Within r2SCAN, In1 Ir1 Sn1 (F-43m, #216) is found to have a theoretical density of 11.07 g/cc, an E_coh of 4.55 eV per atom and a density of states at the Fermi level of 0.497 per eV per atom.

The (1 0 0) facet of Cr1 Ir1 (Pmma, #51) (non-spin-polarized) was studied in PBE, where its surface energy equals 2.5 J m⁻².

The (1 1 1) facet of Au1 Li2 Na1 (Fm-3m, #225) was studied in PET-MAD (on structures that it relaxed, not DFT), where its dissociative adsorption barrier of gas-phase NH3 (MLIP, on MLIP-relaxed structures) equals 0.68 eV and its MLIP activation barrier Ea for dissociation of adsorbed NH3 at MLIP-optimized geometries equals 1.26 eV.

Within VASP (PBE+U), barium in Al7Ga12In17N36 of thickness 10 nm is found to have a defect energy level relative to the valence band maximum of 1.099 eV, a barrier to non-radiative electron capture of 0.107 eV, a log₁₀ of the SRH-limited carrier lifetime of -8.80 s and a base-10 logarithm of the internal quantum efficiency at 10 A·cm⁻² of -0.916 %.

Within PBE, Ag1 As1 Sr1 (P6_3/mmc, #194) is found to have an atomic volume of 25 Å³ per atom. Measurements on it find a volume of 24.55 Å³/atom (diffraction).

Cu1 F6 Nb1 (P-31c, #163) was studied in r2SCAN, where its calculated Eg^dir equals 0.94 eV.

Within PBE, the (0001) facet of Au7 Cs4 Sn2 (R-3m, #166) is found to have a surface energy of 0.2 J m⁻².

SnO grown in a hydrogen ambient (10^−2.5 bar, 400 °C, anion share 1) with In at a doping level of 10^20.1 cm⁻³ and given a post-growth anneal at 275 °C was studied in VASP (PBEsol with hybrid band edges) (remark: hydrogen from H2 or its compound with the anion, whichever gives it the lower chemical potential), where its log₁₀ of the hole density in cm⁻³ equals 19.90, its log10(compensating charge concentration [cm^-3]) equals 15.54, its log10 dopant solubility [cm^-3] equals 18.76 and its supersaturation Δμ equals 0.337 eV.

Cl1 La1 Te1 (Pnma, #62) was studied in r2SCAN, where its theoretical density equals 5.82 g/cc and its E_coh equals 4.82 eV per atom.

The (210) surface of Yb3SiO (Pnma) was studied in r²SCAN+rVV10, where its surface energy equals 1.4 J m⁻².

Heusler ScPd2Ga was studied in PBE, where its net magnetic moment μ equals 0.0 μ_B/atom.

Tb3Ni4Cd2 (R3m) was studied in r2SCAN, where its theoretical density equals 9.20 g/cc, its formation energy ΔEcp relative to the most competing phases equals 151 meV/atom and its density of states at the Fermi level equals 0.54 per eV per atom.

Within r2SCAN, the (10-14) surface of rhombohedral LaGaO3 (R-3c) is found to have a surface energy of 1.2 J m⁻².

The (100) surface of TlNbOCl4 (C2) was studied in band alignment in G0W0 (on r²SCAN's bands), where its G0W0 ionization potential of the most stable surface equals 8.71 eV and its electron affinity χ at the G_0W_0 level equals 5.15 eV.

Within r²SCAN+rVV10, Al1 H1 O2 (Cmc2_1, #36) is found to have a self-trapped hole level depth of 2.92 eV and an energy gain upon hole self-trapping of 0.71 eV.

Within r2SCAN, FeSi-type OsSi (P213) is found to have a ΔEf of -0.4 eV per atom. Experimentally, it has a formation enthalpy of -65.2 kJ/mol (298 K).

Al1 Ge1 Y1 (Cmcm, #63) was studied in r2SCAN, where its ΔEf equals -0.7 eV per atom.

Within rev-vdW-DF2, Br2 Cd1 F2 Na2 (I4/mmm, #139) is found to have a net magnetic moment μ of 0.0 μ_B/atom.

Within r²SCAN+rVV10, F7 O8 Sc5 Sn4 (C2/m, #12) is found to have an atomic volume of 16 Å³ per atom.

Within r²SCAN+rVV10, O7 P2 Pb1 (R-3, #148) is found to have an atomic volume of 14 Å³ per atom.

Within HSE (33% exact exchange) defect energies in mass action, GaP, doped with 10^18.1 cm⁻³ Be, grown at 900 °C with anion share 0.8 and 10^−3.5 bar of hydrogen, annealed at 350 °C is found to have a log₁₀ of the hole density in cm⁻³ of 18.00 and a log10(compensating charge concentration [cm^-3]) of 16.32.

TlLaSe2 (R-3m) was studied in r²SCAN+rVV10, where its ΔEf equals -1.6 eV per atom.

Within Tsu-Esaki tunnelling with the PBEsol/HSE06 barrier and PBEsol band mass, HfN-gated 1.8 nm HfO2 on 0.5 nm SiO2 IL (Sr ×1 in cap plane, N ×2 in O plane) is found to have a log10 gate leakage of -2.05 A/cm².

HfO2: polar orthorhombic HfO2 with 1 O and 2 Ti added, and 2 Hf removed, in charge state −2, structure a0e79b was studied in our DFT code (PBEsol), where its energy relative to the initial configuration equals -0.23 eV.

AlHF2 (C2/c) was studied in HSE06, where its calculated Eg^dir equals 7.34 eV.

Within VASP (HSE06, coarse mesh), AlIn3As4 subjected to a strain of +2% is found to have a band-to-band radiative recombination coefficient B of 0.825 10⁻¹⁰ cm³/s, a log10 of the direct Auger recombination coefficient for holes of -28.09 cm⁶/s and an energy of the lowest X or L valley above the Γ valley of 0.820 eV.

Within VASP (PBEsol), cadmium-doped GaSe with a dopant concentration of 10^17.5 cm⁻³, grown at 700 °C and anion share 1 is found to have a log₁₀ of the hole density in cm⁻³ of 17.39, an acceptor ionization energy EA of 0.0635 eV, a log10(compensating charge concentration [cm^-3]) of 15.63 and a supersaturation Δμ of -0.0558 eV.

Within PBE, Ag1 Ir1 La2 (Fm-3m, #225) is found to have a calculated E_gap of 0.0 eV.

Al1 C1 O1 Sc1 (R-3m, #166) was studied in r2SCAN, where its compression modulus equals 185 GPa.

Within r2SCAN, the (2 1 0) facet of B2 OsAl is found to have a vacuum work function of 4.6 eV.

Within r²SCAN+rVV10, the (110) surface of LaThRu2 (Pm-3m) is found to have a surface energy of 1.2 J m⁻².

Within VASP (mBJ), 20 um 3C-AlGaN2 with 5.5E15/cm3 doping is found to have a breakdown voltage of 5140 V, an E_max at breakdown of 3.70 MV/cm, a log10 tunneling leakage at breakdown of -11.4 A/cm² and an electric field F at αe = 10⁴ cm⁻¹ of 4.12 MV/cm.